Computed values

1. GaAuBa4 (P4/mmm), Y on the Ba site (next to 5 Ba and 4 Ga), substituted fraction x = 1/16: HSE06 density of states within about 0.4 eV of the Fermi energy 0.807 states/eV per atom
2. Mo4W8V (R-3m), (10-11) facet, 11.4 Å thick: HSE06 (remark: doubtful: it includes the strain energy of another functional's geometry) specific surface energy 3.93 J m-2
3. NbFeNi2 (I4/mmm), (100) surface, 9.0 Å film: PBEsol density of states within about 0.2 eV of the Fermi energy 0.989 states/eV per atom, degree of spin polarisation around EF -27.62 %, largest local magnetic moment (spin contribution) 2.781 Bohr magnetons
4. Ni5V (C2/m): PBEsol+DMFT computed band-gap energy 0.00 eV
5. aluminum telluride (Al2Te3) (Cc), (010) facet, 12.7 Å thick: rev-vdW-DF2 IP 5.24 eV
6. silver thiophosphate (Ag3PS4) (Pmn21), Bi on the P site, substituted fraction x = 1/4: HSE06 computed largest Eg near the Fermi energy 1.368 eV, computed electronic gap between occupied and empty levels 1.030 eV [experiment: undoped Ag3PS4 (Pmn21): band gap 2.43 eV (powder, diffuse reflectance)]
7. CsKGeF6 (C2): PBEsol average volume per atom 20.9 Å³ per atom
8. MnBa2O4 (I4/mmm), (001) facet, 13.1 Å thick: vdW-DF-cx (remark: not the ground state) WF 2.04 eV
9. VTi3CN3 (R3m), (11-20) facet, 7.4 Å thick: HSE06 computed band-gap energy 0.00 eV
10. AlNiIrY2 (Imm2), Pd on the Ir site, 16.7% Pd-doped: PBEsol density of states within about 0.4 eV of the Fermi energy 0.759 states/eV per atom
11. Al3PdZr2 (R-3m), Y on the Zr site, substituted fraction x = 1/8: optPBE-vdW density of states within about 0.4 eV of the Fermi energy 0.872 states/eV per atom
12. ordered Ba0.5Sr0.5Cl2 (R-3m), O on the Cl site (10-fold site), substituted fraction x = 1/16: r2SCAN total spin moment ms of the cell 0.998 Bohr magnetons, largest local magnetic moment (spin contribution) 0.742 Bohr magnetons
13. SrLa2P (R3m), (11-20) surface, 8.1 Å film: HISS WF 2.63 eV
14. SrTiO3 (R-3), (10-11) surface, 4.4 Å film: PBEsol+U IP 4.61 eV [experiment: SrTiO3 (cubic perovskite, Pm-3m): ionisation energy 7.5 eV ((001) face, photoelectron spectroscopy)]
15. GeS2 (Fdd2): ωB97X computed largest Eg near the Fermi energy 8.611 eV, computed electronic gap between occupied and empty levels 8.611 eV [experiment: GeS2 (amorphous): optical gap 3.15 eV]
16. Ba2MgAu6Al (R-3m), (10-10) surface, 7.9 Å film: PBEsol specific surface energy 0.77 J m-2